Compound	Symmetry	Case	Theory	Remark	Result	lab value
HfSnSi2O8	I-4m2	-1.5% biaxial strain in the (001) plane	DFT (PBEsol)	-	volume 10.5 Å³/atom	-
orthorhombic GeSiO4	P21212	+2.4% biaxial strain parallel to (100), zero out-of-plane strain	DFT (PBEsol)	-	static dielectric constant 14.3	-
monoclinic NiPS3	C2/m	+2.25% shear deformation between [100] and [010]	DFT-LDA	doubtful: the gap is so narrow that the bands may be inverted	electron effective mass 1.08 m_e	-
orthorhombic Al8As7P	Pmm2	-	DFT (PBEsol)	-	volume 22.6 Å³/atom	-
RbI	-	nanosheet	DFT (PBE)	-	theoretical band gap 4.02 eV	-
rhombohedral HfZrC2	R-3m	+2% biaxial strain parallel to (0001), zero out-of-plane strain	PET-MAD-S 1.6 (machine-learned potential)	-	lowest optical phonon at the zone centre (negative if imaginary) 129.0 cm⁻¹	-
rhombohedral Au3AsSe3	R3c	-	SevenNet-l3i5+D3(BJ) (machine-learned potential)	-	shear modulus (Hill average) 12.48 GPa; Young's modulus (Hill average) 33.79 GPa; elastic constant C11 53.14 GPa; elastic constant C12 29.68 GPa; elastic constant C13 33.27 GPa; elastic constant C33 47.01 GPa	-
HfTi2VO8	Cmmm	-	PET-OMat-S (machine-learned potential)	-	volume 11.1 Å³/atom	-
cubic Ru	Fm-3m	-	DFT (PBE)	-	volume 14.0 Å³/atom	Ru (P63/mmc): volume 13.55 Å³/atom (diffraction)
tetragonal Gd2InGe2	P4/mbm	-	PBE+U	-	largest spin moment on one atom 6.950 μB	-
orthorhombic ZrNb2CN2	Immm	-	DFT (PBE)	-	volume 11.4 Å³/atom	-
cubic BaSn3	Pm-3m	-	WC	-	lowest optical phonon at the zone centre (negative if imaginary) -54.47 cm⁻¹	-
monoclinic In2Ga2As3Sb	Pm	-	DFT (PBE)	-	formation energy -0.20 eV/atom	-
rock-salt NbC	Fm-3m	+1.6% biaxial strain in the (001) plane, other dimensions held	DFT (PBE)	-	lowest optical phonon at the zone centre (negative if imaginary) 466.4 cm⁻¹	-
tetragonal Mn2Co3Au3	P-4m2	-	DFT (PBEsol)	-	lattice constant a 3.801 Å; lattice constant c 7.491 Å; density 13.46 g/cm³; mean distance to the nearest neighbour 2.597 Å	-
RuRh	Cmmm	on the lattice of RuAg	revPBE	-	magnetic moment 0.40 μB/atom	-
cubic ThO2	Fm-3m	ε_biax = -2% in the (001) plane	DFT (PBEsol)	doubtful	hole mass (harmonic mean over directions) 1.167 m_e	-
monoclinic Cu2GeSe3	Cc	-	SevenNet-l3i5 (machine-learned potential)	-	formation energy -0.25 eV/atom	formation enthalpy -173.9 kJ/mol (powder, 298 K, EMF with a solid Cu+ electrolyte)
rhombohedral BaSrTi2O6	R3m	-	DFT-LDA	-	formation energy -3.52 eV/atom	-
rhombohedral CdZn5S6	R3m	-	LAK	-	theoretical smallest direct gap 2.665 eV	-
tetragonal MnHg2S3	I-4m2	ε_biax = +1.5% in the (100) plane	DFT (PBEsol)	-	magnetic moment 0.00 μB/atom	-
trigonal HfW2MoN4	P-3m1	+2.4% biaxial strain parallel to (11-20), zero out-of-plane strain	r2SCAN meta-GGA	-	mean distance to the nearest neighbour 2.230 Å; shortest distance from Mo to its first shell of neighbours 2.235 Å; longest distance from Mo to its first shell of neighbours 2.241 Å	-
sinoite (Si2N2O)	-	ε_biax = +1% in the (100) plane	PBE+D3(BJ)	-	energy relative to the unstrained cell 1.900 meV/atom; mean in-plane stress, positive in tension 2.536 GPa	-
trigonal Ti3Cr3C2N4	P3m1	-	MACE-MPA-0 (machine-learned potential)	-	formation energy -0.89 eV/atom	-